Al4SnSiTe2 (I-4, tetragonal) was studied in PET-OMat-S (machine-learned potential), where its lowest optical phonon at the zone centre (negative if imaginary) equals 62.59 cm⁻¹.

Within WC, BaSbAs2 (C2/m, monoclinic) is found to have a density of states within about 0.2 eV of the Fermi level of 0.107 states/eV per atom.

Within r²SCAN+D3(BJ), C9H5F3MoO3 (P1, triclinic) (at 4 GPa) is found to have a longest distance from H to its first shell of neighbours of 1.074 Å and a change in volume of -16.07 %.

Within r²SCAN+D3(BJ), C3H6Cl6Si3 (P-1, triclinic) (at 1 GPa) is found to have a lattice constant a of 6.073 Å, a lattice constant b of 7.893 Å, a lattice constant c of 12.27 Å, a density of 2.028 g/cm³, a mean distance to the nearest neighbour of 1.538 Å and a shortest distance from Si to its first shell of neighbours of 1.846 Å. When C3H6Cl6Si3 (P-1) is measured, a = 6.269, b = 8.241, c = 12.869 Å (single crystal, 293 K, single-crystal X-ray diffraction, on the paper's own axes).

KYIn2Cl6 (R3, rhombohedral) (R3 order with 100% unlike pairs) was studied in DFT-HSE06, where its calculated band gap equals 4.70 eV.

Within PET-OMAD-S (machine-learned potential), ZrTa5C4 (P3m1, trigonal) (remark: without LO-TO splitting) is found to have a highest zone-center phonon of 669 cm⁻¹.

Ca3PtPd8 (R-3m, rhombohedral) was studied in PET-OMAD-S (machine-learned potential), where its lowest optical phonon at the zone centre (negative if imaginary) equals 61.95 cm⁻¹.

Within vdW-DF-C09, TaV3O8 (R-3, rhombohedral) is found to have a magnetic moment of 0.33 μB per atom.

Ni2Ge (P63/mmc) was studied in DFT-PBEsol, where its formation energy equals -0.34 eV per atom. Measurements on Ni2Ge (Pnma) find a formation enthalpy of -110.1 kJ/mol, or -0.3804 eV/atom.

Within DFT-HSE06, Li2Al2SeS3 (P1) (P1 order with 58% unlike pairs) is found to have a calculated band gap of 3.13 eV.

C6N12O16 (P2_1/c, monoclinic) was studied in HSE06+D3, where its lattice constant a equals 9.576 Å, its lattice constant b equals 9.651 Å, its lattice constant c equals 9.024 Å, its density equals 2.016 g/cm³, its mean distance to the nearest neighbour equals 1.248 Å and its β of the conventional cell equals 101.5 °. As measured, it has a = 9.667, b = 9.63, c = 9.056 Å (single crystal, 298 K, single-crystal X-ray diffraction, on the paper's own axes).

Within DFT-PBEsol, CrRuCo4Al2 (R-3m, rhombohedral) is found to have a density of states within about 0.2 eV of the Fermi level of 0.769 states/eV per atom, a spin polarisation near the Fermi level of 51.08 %, a shear modulus (Hill average) of 91.59 GPa, a Young's modulus (Hill average) of 240.5 GPa, an elastic constant C11 of 374.2 GPa and an elastic constant C12 of 146.7 GPa.

Pt2Ge3 (P-3m1, trigonal) was studied in SevenNet-0 (machine-learned potential), where its formation energy equals -0.33 eV per atom.

Ni2AgAl4 (R3m, rhombohedral) (on the lattice of Ni2CuAl4) was studied in DFT-r2SCAN, where its density of states within about 0.2 eV of the Fermi level equals 0.383 states/eV per atom.

andalusite (Al2SiO5) (at 4 GPa) was studied in DFT-r2SCAN, where its hole mass (harmonic mean over directions) equals 3.209 m_e and its median energy of the optical transitions equals 14.21 eV.

Within DFT-PBEsol, SnBeS2 (R-3m, rhombohedral) (at 1.5 GPa) is found to have a volume of 16.9 Å³ per atom.

Within DFT-r2SCAN, MnNi5Ga4 (P4/mmm, tetragonal) (on the lattice of MnNi5Al4) is found to have a magnetic moment of 0.44 μB per atom.

Within MS2, La3SnN2 (I4/mmm, tetragonal) is found to have a density of states within about 0.2 eV of the Fermi level of 0.548 states/eV per atom.

C6H8B2O4 (P-1, triclinic) was studied in DFT (LDA) (remark: doubtful: it includes the strain energy of another functional's geometry), where its formation energy equals -0.83 eV per atom.

CaBe2Ge2-type UCo2P2 was studied in DFT-PBEsol (remark: doubtful), where its lattice constant c equals 8.833 Å.

PtCu3 (Pmm2, orthorhombic) (-3% uniaxial strain along [010], other dimensions held) was studied in LDA+SOC, where its density of states within about 0.2 eV of the Fermi level equals 0.355 states/eV per atom and its mean Fermi velocity equals 5.647 10⁵ m/s.

TiZnCd2 (P4/mmm, tetragonal) was studied in optB86b-vdW, where its calculated band gap equals 0.00 eV.

argentic fluoride (AgF2) (Immm, orthorhombic) was studied in DFT-PBEsol, where its density of states within about 0.2 eV of the Fermi level equals 0.597 states/eV per atom and its mean Fermi velocity equals 1.925 10⁵ m/s.

Lu5CuSe6S2 (R3m, rhombohedral) was studied in PET-MAD-S 1.6 (machine-learned potential), where its lowest optical phonon at the zone centre (negative if imaginary) equals 46.13 cm⁻¹.

potassium manganese trichloride (KMnCl3) (Pm-3m, cubic) was studied in G0W0+BSE, where its binding energy of the lowest direct exciton equals 1.191 eV and its refractive index at 589 nm with excitons equals 1.713.

Within DFT-r2SCAN, Sc2Pd3Au4 (C2/m, monoclinic) is found to have a mean distance from the Sc site to its 12 nearest neighbours of 2.880 Å.

Within PET-OMat-S (machine-learned potential), MgRh6Cu (C2/m, monoclinic) (remark: without LO-TO splitting) is found to have a highest zone-center phonon of 322 cm⁻¹.

BaLi4Sb2 (R-3m, rhombohedral) (+4.5% shear strain between [0001] and [11-20]) was studied in HSE03, where its calculated smallest direct gap equals 1.502 eV and its median energy of the optical transitions equals 3.711 eV.

Within r²SCAN-L, MoCoSi (Pnma) is found to have a calculated band gap of 0.00 eV.

Within DFT-r2SCAN, Pt5Ag3 (Amm2, orthorhombic) (-1% biaxial strain in the (001) plane) is found to have a lattice constant a of 2.747 Å, a lattice constant b of 15.98 Å, a lattice constant c of 5.740 Å, a density of 17.12 g/cm³, a mean distance to the nearest neighbour of 2.742 Å and a shortest distance from Ag to its first shell of neighbours of 2.747 Å.

Mg2In4AlZnSn4 (I222, orthorhombic) (-0.5% biaxial strain in the (010) plane) was studied in DFT-PBEsol (remark: doubtful), where its density of states within about 0.4 eV of the Fermi level equals 0.370 states/eV per atom.

HfCo4Ga3 (I4/mmm) was studied in WC, where its density of states within about 0.2 eV of the Fermi level equals 0.596 states/eV per atom.